DFT results

With HSE, we obtain for monoclinic InSbS₂ (C2/m) a calculated E_g of 0.99 eV.

With r²SCAN, we obtain for rhombohedral AlBi₂Se₄ (R3̄m) a calculated E_g of 0.00 eV.

Calculations on orthorhombic Mo₂C (+1.5% (100) biaxial strain, out-of-plane dimension fixed) with HSE yield a calculated E_g of 0.00 eV. When unstrained Mo2C (Pbcn) is measured, the band gap is 0 eV (a metal, no gap).

Calculations on tetragonal Yb₂PdAuSb₂ (P4̄m2) with r²SCAN yield a calculated E_g of 0.00 eV.

Calculations on orthorhombic Hf₃Zr₂In₃ (Immm) with HSE yield a calculated E_g of 0.00 eV.

Calculations on CaSrTi2O6 (I-42m) (at 4 GPa) with rMS-RPBEl yield a calculated E_g of 2.63 eV.

Calculations on orthorhombic Cu₂CdGeS₂Te₂ (Ama2) ((100) in-plane biaxial strain of +1.6%) with r²SCAN yield a calculated E_g of 0.00 eV.

Calculations on monoclinic CuAs₃O₈ (C2/m) with PBEsol+U yield a calculated E_g of 0.27 eV.

With r2SCAN0, we obtain for PbZn3Te4 (I-42m) a calculated E_g of 1.88 eV.

With vdW-DF-cx, we obtain for hexagonal BaCaNH (P6₃mc) (uniaxial [0001] strain of -1.2%) a calculated E_g of 1.86 eV.

With DD-RSH-CAM, we obtain for C14N2H6SeS (P1) a calculated E_g of 2.60 eV.

Calculations on orthorhombic Cr₂P (Pnma) with PBEsol+DMFT yield a calculated E_g of 0.00 eV.

Calculations on tetragonal VMnAl₂ (P4/mmm) (+3% (001) biaxial strain, out-of-plane dimension fixed) with LDA yield a calculated E_g of 0.00 eV.

Calculations on α-Ta2C (P-3m1) (+3.38% shear strain between [1-100] and [0001]) with TASK yield a calculated E_g of 0.00 eV. In the lab, unstrained Ta2C (P-3m1) shows a band gap of 0 eV (a metal, no gap).

Calculations on cubic SrMnIn₃ (Pm3̄m) with N12-SX yield a calculated E_g of 0.00 eV.

With r2SCAN-L, we obtain for Mg2Cd3SeTe4 (I4mm) a calculated E_g of 0.00 eV.

With r²SCAN, we obtain for orthorhombic Fe₂Ir₅ (Immm) (remark: not the ground state) a calculated E_g of 0.00 eV.

Calculations on rhombohedral SrPdSb₂O₆ (R3) (lattice parameters set to SrPdBi₂O₆ values) with LDA yield a calculated E_g of 0.52 eV.

Calculations on monoclinic BaCoSeSO₈ (Cm) (↑↑↓ spin order) with PBE0 yield a calculated E_g of 4.83 eV.

Calculations on monoclinic Ti₅Ir (C2/m) with HSE yield a calculated E_g of 0.00 eV.

With HSE12, we obtain for monoclinic CuCdGaS₃ (Cm) a calculated E_g of 1.79 eV.

With N12-SX, we obtain for monoclinic Mg₂CdI₆ (C2/m) a calculated E_g of 3.38 eV.

With HSE, we obtain for SrCaF4 (P4/mmm) a calculated E_g of 9.00 eV.

Calculations on rhombohedral In₄SeS₂ (R3̄m) (lattice parameters set to Bi₄SeS₂ values) with HSE yield a calculated E_g of 0.00 eV.

Calculations on trigonal ZrTiSe₂Te₂ (P3m1) with HSE06+D3(BJ) yield a calculated E_g of 0.00 eV.

Calculations on orthorhombic TiCuAl (Imma) with HSE12s yield a calculated E_g of 0.00 eV.

With HSE12, we obtain for Ag2ReCl6 (Fm-3m) a calculated E_g of 2.60 eV.

Calculations on rhombohedral ZnGeP₂ (R3m) with HSE yield a calculated E_g of 0.00 eV. Experiment gives ZnGeP2 (chalcopyrite, I-42d) a band gap of 2.2 eV (298 K).

Calculations on tetragonal HfMo₈ (I4/mmm) with HISS yield a calculated E_g of 0.00 eV.

Calculations on orthorhombic Ca₃C (Cmme) with r2SCAN+SOC yield a calculated E_g of 0.00 eV.

Calculations on Ca2AlCrF10 (P-1) (at 6 GPa) with HSE yield a calculated E_g of 5.70 eV.

With r2SCAN-L, we obtain for LaCrCl2F4 (I4/mmm) (no spin) a calculated E_g of 0.00 eV.